compound  symmetry  case  theory  remark  result  lab value
TmCu2Ge2  I4/mmm  -  r²SCAN+rVV10  -  ratio of the second-greatest to the greatest of the three principal plasma energies 1; share of sunlight that a flat surface absorbs 44 %; transmittance of daylight through a film 10 nm thick 30 %; plasmonic quality −ε1/ε2 at 633 nm 0.13; reflectance at 633 nm 52 %; contrast of the reflectance between polarisations at 633 nm 12 points  -
cubic RuAs12O20  #197  -  HSE06  -  calculated band gap 2.52 eV  -
monoclinic RuMgO4  #13  -  r²SCAN  -  density 4.89 g/cm³; energy above competing phases 43 meV/atom; cohesive energy 4.83 eV/atom  -
monoclinic HgMg2Se3  #9  -  HSE06  -  calculated band gap 2.15 eV  -
trigonal SnGaLa  #156  -  r²SCAN  -  width of the hyperbolic range of photon energy 0.00 eV; chroma C* 2; lightness L* 75; redness a* 0.00; yellowness b* -1.8; share of sunlight that a flat surface absorbs 47 %  -
orthorhombic SnLa2As  #63  -  r²SCAN+rVV10  -  bulk modulus 65 GPa  -
orthorhombic PtK2As2  #63  element: Pt  r²SCAN, harmonic  -  lowest optical phonon at Γ (negative if imaginary) by r2SCAN 25 cm⁻¹; highest phonon at Γ without the LO shift by r2SCAN 289 cm⁻¹; lowest phonon among the waves that double the cell (negative if imaginary) by r2SCAN 23 cm⁻¹; most imaginary phonon (negative, or 0 if there is none) by r2SCAN 0 cm⁻¹; top of the phonon spectrum by r2SCAN 291 cm⁻¹; mean phonon frequency by r2SCAN 117 cm⁻¹  -
Be(OH)2  P212121  -  r²SCAN, without spin-orbit coupling, over all directions  -  mean electron mass 0.54 m_e  -
hexagonal Bi2CoHf6  #189  -  r²SCAN  -  net moment 0.00 μB/atom  -
monoclinic Ru2Gd5O12  #12  -  Boltzmann equation in r²SCAN  -  share of the lattice thermal conductivity that is tunnelling between modes in r2SCAN at 300 K 3.98 %; mean width of the phonons, as a share of their frequency, in r2SCAN at 300 K 1.3 %  -
rhombohedral bismuth ferrite  #161  -  r²SCAN+U+rVV10  -  energy of formation -1.55 eV/atom  -
monoclinic La5CS4  #12  -  r²SCAN  -  volume 24.8 Å³/atom  -
NiTiWO6  P42nm  -  r²SCAN+U  -  volume 10.7 Å³/atom  -
triclinic PbLiP3O9  #2  -  r²SCAN+rVV10  -  volume 12.4 Å³/atom  volume = 12.63 Å³/atom (diffraction)
monoclinic GaMnCuS3  #8  (100) slab  r²SCAN  may be polar  surface energy 0.66 J/m2  -
orthorhombic InTe2  #63  -  HSE06  -  calculated band gap 0.00 eV  -